At the AM05 level, RhPt (P4/mmm) shows a DOS within ~0.4 eV of EF of 1.566 states/eV per atom. According to rev-vdW-DF2, vanadium on a lattice site in Nb (substitution level 1/32) has a DOS within ~0.4 eV of EF of 1.414 states/eV per atom. At the GGA-PBEsol level, a neutral missing Sc atom (v_Sc) in COSc2 (R-3m) (supercell of 28 atoms) shows a DOS within ~0.4 eV of EF of 0.344 states/eV per atom. According to PBE+D3(BJ), a neutral interstitial O atom (O_i) in 1T-Se2Ti (supercell of 27 atoms) has a DOS within ~0.4 eV of EF of 0.274 states/eV per atom. At the LDA level, N substituting for C (site 5 of 8) in MoSi7C8 (R3m) (12.5% N) shows a DOS within ~0.4 eV of EF of 0.219 states/eV per atom. At the r²SCAN level, Ti5NbN6 (P-3m1) shows a DOS within ~0.4 eV of EF of 0.420 states/eV per atom. According to GGA-PBEsol, Cd substituting for Au in YAuSn (P63mc) (25% Cd) has a DOS within ~0.4 eV of EF of 0.318 states/eV per atom. According to GGA-PBE, Mo has a DOS within ~0.4 eV of EF of 0.657 states/eV per atom. According to GGA-PBEsol, LiGa (Fd-3m) has a DOS within ~0.4 eV of EF of 0.202 states/eV per atom. According to GGA-PBE, CoNiP2 (Pmma) has a DOS within ~0.4 eV of EF of 0.574 states/eV per atom. According to GGA-PBE, AsNi2PS2 (P21) has a DOS within ~0.4 eV of EF of 0.519 states/eV per atom. According to r²SCAN, a neutral missing Ti atom (v_Ti) (site 1 of 2) in O8Ti3W (Cmmm) (supercell of 24 atoms) (remark: doubtful) has a DOS within ~0.4 eV of EF of 0.000 states/eV per atom. According to LDA, In on a lattice site (In_Si) in beta-tin Si (In doping level: 3.12%) (remark: doubtful) has a DOS within ~0.4 eV of EF of 0.366 states/eV per atom. According to MS2, MoSSe3Ta (P3m1) (ε_biaxial = +1%, strain plane (0001)) (remark: doubtful) has a DOS within ~0.4 eV of EF of 0.365 states/eV per atom. At the revPBE+D3(BJ) level, a neutral Zn-on-Ag antisite in Ag3Zn (Pm-3m) (32-atom cell) shows a DOS within ~0.4 eV of EF of 0.274 states/eV per atom. At the GGA-PBEsol level, ordered Hf0.5Ti0.5N (P-6m2) shows a DOS within ~0.4 eV of EF of 0.272 states/eV per atom. At the r2SCAN+rVV10 level, a neutral native Ag interstitial (Ag_i) in 2H-Ag (supercell of 36 atoms) (remark: doubtful: the k-mesh, or the interpolation on it, may be too coarse) shows a DOS within ~0.4 eV of EF of 0.246 states/eV per atom. At the AM05 level, C6Nb2TaTi3 (P2/m) shows a DOS within ~0.4 eV of EF of 0.302 states/eV per atom. At the GGA-PBE level, MnCoB (Fmmm) shows a DOS within ~0.4 eV of EF of 0.910 states/eV per atom, a spin polarisation of the electronic states near the Fermi level of 2.08 % and a highest spin moment of any atom of 1.157 Bohr magnetons. According to GGA-PBE, a neutral missing Mo atom (v_Mo) in ordered W0.75Mo0.25N (P3m1) (supercell of 32 atoms) has a DOS within ~0.4 eV of EF of 0.581 states/eV per atom. At the GGA-PBEsol level, a neutral Si-on-Pt antisite in BaPtSi3 (I4mm) (25-atom cell) shows a DOS within ~0.4 eV of EF of 0.281 states/eV per atom. At the GGA-PBEsol level, Zn replacing Al (Zn_Al) in AlCGaO (P3m1) (substitution level 1/9) shows a DOS within ~0.4 eV of EF of 0.095 states/eV per atom. At the SCAN level, Al3As2GaN2 (R3m) shows a DOS within ~0.4 eV of EF of 0.147 states/eV per atom. At the GGA-PBEsol level, TiFeH2 (Cmmm) (remark: doubtful) shows a DOS within ~0.4 eV of EF of 0.660 states/eV per atom. At the rev-vdW-DF2 level, Zr substituting for Nb in Nb3Ir (Pm-3n) (1 in 24) shows a DOS within ~0.4 eV of EF of 0.758 states/eV per atom. At the GGA-PBE level, P replacing B (P_B) in RuB2-type B2Os (substitution level 1/16) shows a DOS within ~0.4 eV of EF of 0.240 states/eV per atom. According to revPBE, Al5CuMoW (P4/mmm) has a DOS within ~0.4 eV of EF of 0.180 states/eV per atom. At the GGA-PBEsol level, O replacing N (O_N) (next to 1 Hf and 5 Zr) in CHfN3Zr3 (I4mm) (O doping level: 16.7%) shows a DOS within ~0.4 eV of EF of 0.280 states/eV per atom. According to LDA, Si substituting for Al (site 3 of 4) in CuAl7 (C2/m) (under -3.6% of biaxial strain in the (001) plane ({111} on the underlying cubic axes), 3.57% Si) has a DOS within ~0.4 eV of EF of 0.358 states/eV per atom. At the GGA-PBEsol level, ordered PdGe0.25Si0.75 (Pm) (biaxially strained by -3% in the ordered crystal's own (010) plane) shows a DOS within ~0.4 eV of EF of 0.268 states/eV per atom. At the GGA-PBEsol level, NiAs-type CrTe shows a DOS within ~0.4 eV of EF of 0.524 states/eV per atom, a spin polarisation of the electronic states near the Fermi level of 55.03 % and a highest spin moment of any atom of 3.995 Bohr magnetons. When it is measured, the ordered moment is 2.45 μB (NiAs type, for Cr). According to PBE+rVV10L, ilmenite-type CoO3Ti has a DOS within ~0.4 eV of EF of 0.429 states/eV per atom, a spin polarisation of the electronic states near the Fermi level of -95.76 % and a highest spin moment of any atom of 2.522 Bohr magnetons. In experiments on CoO3Ti (R-3), the ordered moment is 3.08 μB (ilmenite, for Co, 1.5 K, neutron powder diffraction).